Benchmark for thortveitite-type Mn2P2O7

Volume. Calculations give 11.94 Å³/atom with PBE+U, 11.92 Å³/atom with SevenNet-0 (machine-learned potential), 11.24 Å³/atom with HSEsol, 11.92 Å³/atom with PET-OMat-S (machine-learned potential), 11.41 Å³/atom with r2SCAN+U+rVV10, 10.92 Å³/atom with DFT-LDA, 11.36 Å³/atom with DFT (PBEsol), 11.56 Å³/atom with HSE06 hybrid DFT, 11.46 Å³/atom with r2SCAN meta-GGA, 11.34 Å³/atom with r2SCAN+rVV10, 11.36 Å³/atom with r2SCAN+D4, 11.92 Å³/atom with CHGNet 0.3.0 (machine-learned potential), 11.81 Å³/atom with DFT (PBE) and 11.55 Å³/atom with PBE0. In the lab it is 11.45 Å³/atom (diffraction).

Static dielectric constant. Calculations give 16.3 with revPBE, 9.8 with PBEsol+U, 9.4 with PBE0, 11.6 with DFT (PBEsol), 9.46 with HSE06 hybrid DFT, 8.91 with HSEsol, 9.24 with r2SCAN+D4, with HSE06's ε∞, 10.4 with B3LYP, 18.6 with RPBE, 9.4 with r2SCAN, with HSE06's ε∞, 9.16 with r2SCAN+rVV10, with HSE06's ε∞, 11 with DFT-LDA, 13.2 with DFT (PBE) and 10.7 with PBE+U. Measurements give 7.34 (ceramic, microwave frequency).

Curie-Weiss temperature. Calculations give -2.1 K with r2SCAN+U. Experiment gives -13 K (polycrystal, magnetic susceptibility).